DFT results

crystal, space group, system, experimental value, method, remark, result
"wurtzite AlN alloyed with Sc at 50% of cation sites, with Sc filling contiguous (0001) planes in turn", -, "stress-free, Al24Sc24N48 cell", -, PBEsol, -, cell length a 3.305 angstrom; cell parameter c 5.173 angstrom
ZrNi₂, Fd3̄m, -, a = 6.925 Å (diffraction), r2SCAN, the lattice has imaginary phonons at 295 K in one or more functionals, cell length a 6.913 angstrom
silicon-doped wurtzite GaN (18.8% of the cation sites) with 6.25% compensating cation vacancies, -, "stress-free, one quasi-random Ga36Si9N48 cell", -, LDA, not checked against measurements, cell length a 3.107 angstrom; cell parameter c 5.072 angstrom
polar orthorhombic HfO₂ with Si substituting for 6.25% of the cations, -, "(111) film at +2% biaxial strain, one quasi-random Hf30Si2O64 cell", -, r²SCAN+rVV10, not checked against measurements; the polar phase is strongly distorted, cell length a 5.316 angstrom; lattice parameter b 5.035 angstrom; cell parameter c 5.029 angstrom